DFT results

At the PBEsol level, 15R-ZnS (at 12 GPa) shows a relative volume variation of -11.05 %.

According to r2SCAN, Mo2Al (I4/mmm, #139) has a mass density of 7.832 g cm⁻³, a mean NN distance of 2.678 Å, a unit cell dimension a of 3.227 Å, a unit cell dimension c of 8.913 Å and a ⟨d⟩ from the Mo site to its 4 NNs of 2.631 Å.

According to RPBE, rutile GeO2 (P42/mnm) (remark: doubtful: it includes the strain energy of another functional's geometry) has a formation enthalpy of -1.38 eV/atom. When it is measured, the formation enthalpy is -2.004 eV/atom (298.15 K).

At the PBEsol level, Mg2SiO4 (P-3m1, #164) (uniaxial [0001] strain of +2%, laterally clamped) shows a calculated energy gap of 4.49 eV. In experiments on unstrained Mg2SiO4 (forsterite, Pnma), the band gap is 8.7 eV (300 K, normal-incidence specular reflectance).

According to LDA, TaMoS4 (P-6m2, #187) (shear strain of +0.75% between the [1-100] and [11-20] directions) has an average DOS within approximately ±0.2 eV of the Fermi level of 0.392 states/eV per atom, a total energy per atom referenced to zero strain of 0.245 meV atom⁻¹ and a σ_shear of 0.598 GPa.

At the PBE+U level, Ca3Co2TiO8 (P21, #4) shows a net magnetic moment μ of 0.00 μ_B/atom.

At the PW91 level, an ultrathin sheet of WTe2 (uniaxial ΔL/L_0 = -1.6% along the in-plane direction orthogonal to a shortest lattice vector) shows an ionization potential of 4.74 eV.

According to r²SCAN+rVV10, Ag2SiO3 (Cmcm, #63) (remark: doubtful: it relaxed to a cell whose proportions differ from the given one's by over 8%; without LO-TO splitting) has a highest Γ-point phonon frequency of 1086 cm⁻¹.

According to PBE, K3TaNb2O9 (Cm, #8) ((100) biaxial strain, ε = +1%) has an orientationally averaged effective hole mass (harmonic average) of 1.692 m₀.

At the r2SCAN level, SbGa3AlP5 (R3m) shows a mass density of 3.849 g cm⁻³, a mean NN distance of 2.385 Å, a unit cell dimension a of 3.861 Å, a unit cell dimension c of 51.41 Å and a ⟨d⟩ from the Sb site to its 4 NNs of 2.758 Å.

According to r²SCAN+D3(BJ), sulvanite-type Cu3TaSe4 (P-43m, #215) (+1.6% uniaxial strain parallel to [111]) has an atomic volume of 22.2 Å^3/atom.

At the HSE06 level, an ultrathin sheet of Mg2SnSe6Te shows a calculated energy gap of 1.56 eV.

According to r2SCAN, Rh (Fm-3m) has an atomic volume of 14.0 Å^3/atom. Experiment gives it a volume of 13.75 Å³/atom (diffraction).

At the PBEsol level, Co6Al2C (P4/mmm) shows an atomic volume of 10.3 Å^3/atom.

At the PBE level, chalcopyrite MgSiP2 ((001) biaxial strain, ε = +3%) shows a conduction-band effective mass of 0.37 m₀.

According to rVV10, ZrMoSe4 (P2/m, #10) has a formation enthalpy of -0.78 eV/atom.

At the PBEsol level, body-centered cubic Ta shows an elastic stiffness constant C44 of 82.28 GPa. Experiment gives it a C44 of 81.82 GPa (single crystal, 300 K).

At the r²SCAN+rVV10 level, LaYNb2O8 (C2, #5) shows an atomic volume of 13.0 Å^3/atom.

At the PBEsol level, Ag3Cu2NiSn2 (R3m, #160) shows a unit cell dimension a of 4.473 Å, a unit cell dimension c of 22.09 Å, a mass density of 9.721 g cm⁻³ and a mean NN distance of 2.672 Å.

According to PBE, LuMg3 (Pm-3m) has an average DOS within approximately ±0.2 eV of the Fermi level of 0.789 states/eV per atom, a ⟨v_F⟩ of 5.262 10⁵ m/s, an isotropic shear modulus μ (Hill approximation) of 15.27 GPa, a polycrystalline Young's modulus (Hill) of 40.77 GPa, an elastic stiffness constant C11 of 44.88 GPa and an elastic stiffness constant C12 of 39.53 GPa.

According to PBEsol, Ba2NbTiO6 (P4/mmm, #123) (shear strain of +6.75% between the [100] and [001] directions) (remark: without LO-TO splitting) has a highest Γ-point phonon frequency of 669 cm⁻¹.

At the MACE-MPA-0 (machine-learned potential) level, PbGeSSe (Pmc21, #26) shows an isotropic shear modulus μ (Hill approximation) of 13.60 GPa, a polycrystalline Young's modulus (Hill) of 34.85 GPa, a frequency of the highest optical mode at Γ in the computed cell of 274.5 cm⁻¹, a Poisson's ratio (Hill) of 0.281, a polycrystalline longitudinal elastic wave velocity v_l of 2.668 km/s and a S-wave velocity of the polycrystalline material of 1.473 km/s.

At the PBE0@PBE level, orthorhombic CsPbBr3 shows a calculated E_g^dir of 4.499 eV.

At the RPBE level, Sr2FeBiO6 (Fm-3m, #225) (remark: not the ground state; doubtful) shows an average DOS within approximately ±0.2 eV of the Fermi level of 0.132 states/eV per atom and a degree of spin polarisation around E_F of -70.45 %.